Simulation summary

Mg2YNbO6 [Cc] by HSE06@PBE → calculated minimum direct band gap 5.571 eV
B<sub>5</sub>N<sub>2</sub>P<sub>3</sub> [Imm2], +3% biaxial strain in the (010) plane by HSE06@PBE → calculated minimum direct band gap 1.659 eV
lead zirconium titanium oxide (Pb<sub>3</sub>ZrTi<sub>2</sub>O<sub>9</sub>) [P4mm], +1% biaxial strain in the (001) plane by PBE → calculated minimum direct band gap 1.790 eV
ordered In<sub>0.5</sub>Ga<sub>0.5</sub>Se<sub>0.75</sub>Te<sub>0.25</sub>, atomically thin sheet by WC → calculated minimum direct band gap 1.203 eV
InSc3N4 [P-6m2] by HSEsol → calculated minimum direct band gap 2.147 eV
NbS2Cl2 [C2/m], -2.4% uniaxial strain along [100] by HSE06@PBE → calculated minimum direct band gap 2.320 eV
CuK<sub>2</sub>SbCl<sub>6</sub> [Fm-3m] by HSE03 → calculated minimum direct band gap 2.733 eV
indium lead bismuth oxide (InPb<sub>2</sub>BiO<sub>6</sub>) [Fm-3m] by HSEsol → calculated minimum direct band gap 0.902 eV
wurtzite MgO [P63mc] by PBE → calculated minimum direct band gap 3.407 eV [lab value: MgO (Fm-3m): band gap = 7.8 eV]
4H-SiC [P6<sub>3</sub>mc], +2.4% biaxial strain in the (0001) plane, other dimensions held by rSCAN → calculated minimum direct band gap 3.705 eV [lab value: unstrained SiC (cubic, F-43m): smallest direct gap = 6.0 eV (300 K)]
indium aluminum arsenide (InAl<sub>2</sub>As<sub>3</sub>) [P3m1], +2.4% uniaxial strain along [0001], other dimensions held by PBEsol → calculated minimum direct band gap 0.551 eV
BaMg2Bi2 [P-3m1], -1.2% uniaxial strain along [0001] by HSE06@PBE → calculated minimum direct band gap 1.314 eV